Ge3Si [R-3m] (+3% shear strain between [11-20] and [1-100]) was studied in Tersoff (force field), where its energy relative to the unstrained cell equals 3.706 meV/atom and its shear stress equals 1.797 GPa. Within r2SCAN, diamond-cubic Ge is found to have a volume of 22.9 Å³ per atom. Experimentally, Ge (Fd-3m) has a volume of 22.63 Å³/atom (298 K, diffraction).